Simulation summary

Q: What does CHGNet 0.3.0 (machine-learned potential) give for ErZn (Pm3̄m) (on the lattice of LaZn) (remark: without LO-TO splitting)?
A: The highest Γ-point phonon frequency is 63 cm⁻¹.

Task: estimate the DFT-LDA result for In₃TeSeS (Cm) (at 4.5 GPa) (remark: doubtful: the gap is so narrow that the bands may be inverted).
Answer: CBM effective mass 0.08 m_e

Q: What does HSE06@PBE give for hexaiododisilane (SiI₃) (C2/m) (on the lattice of SiBr3)?
A: The calculated band gap is 3.0 eV.

Task: estimate the DFT (PBEsol) result for RbCu₃S₂ (C2/m).
Answer: cell volume per atom 18 Å^3/atom

Task: estimate the DFT (PBEsol) result for W3MoO12 (P4mm).
Answer: calculated band gap 0.3 eV

In the lab, ScN (Fm-3m) shows a bulk modulus of 221 GPa (powder, synchrotron XRD in a diamond anvil cell to 53.9 GPa).
Q: What does MACE-MPA-0 (machine-learned potential) give for h-scandium mononitride (P6₃/mmc)?
A: The bulk modulus K is 168 GPa.

Task: estimate the DFT (PBE) result for InAlSe3 (R3c).
Answer: cell volume per atom 24 Å^3/atom

Measurements on AlAs (F-43m) find a Poisson's ratio of 0.27 and a longitudinal speed of sound of 5.7 km/s (approximate, derived from GaAs/AlAs superlattice line frequencies with elastic model, along growth axis, Raman folded acoustic phonons). Measurements on AlAs (zincblende, F-43m) find a Vickers hardness of 5 GPa.
Task: estimate the DFT-LDA result for wurtzite AlAs (P63mc).
Answer: elastic stiffness coefficient c33 154.3 GPa, elastic stiffness coefficient c44 32.11 GPa, Voigt-Reuss-Hill Poisson ratio ν_VRH 0.278, empirical-model Hv 5.990 GPa, polycrystalline longitudinal sound velocity 5.837 km/s and transverse sound velocity v_t of the polycrystalline aggregate 3.239 km/s

Task: estimate the DFT-LDA result for BaZr₃O₆ (R32) (at 15 GPa).
Answer: cell volume per atom 12 Å^3/atom

Q: What does revTPSS give for InGa2Al2Sb5 (Cm)?
A: The E_f is -0.1 eV per atom.

Task: estimate the DFT (PBEsol) result for tungsten phosphide (WP) (P6̄m2).
Answer: density of states at the Fermi level 0.370 states/eV per atom and average electron speed at the Fermi level 6.995 10⁵ m/s

Task: estimate the DFT (PBE) result for Fe2Ru3Ni3 (Pmmm) (+2.4% uniaxial strain along [010]).
Answer: electronic density of states near the Fermi level (within about 0.2 eV) 1.112 states/eV per atom, spin polarization ratio near the Fermi energy 1.58 % and largest local magnetic moment (spin contribution) 2.388 Bohr magnetons

Task: estimate the MACE-MPA-0 (machine-learned potential) result for MgSc2V2Cd (Cmmm) (+2.4% biaxial strain in the (001) plane, other dimensions held).
Answer: strain energy per atom 8.547 meV atom⁻¹ and average of the two in-plane principal stresses (tension taken as positive) 2.654 GPa

Q: What does r2SCAN meta-GGA give for orthorhombic SRO (+2.4% biaxial strain in the (100) plane, other dimensions held) (remark: doubtful)?
A: The electronic density of states near the Fermi level (within about 0.4 eV) is 0.872 states/eV per atom.

Task: estimate the DFT-LDA result for In₄PAs₃ (Pc).
Answer: ΔE relative to the Pmm2 configuration 0.054 meV atom⁻¹

Q: What does DFT (PBEsol) give for HfSnSe₄ (Cmmm)?
A: The electronic density of states near the Fermi level (within about 0.2 eV) is 0.184 states/eV per atom.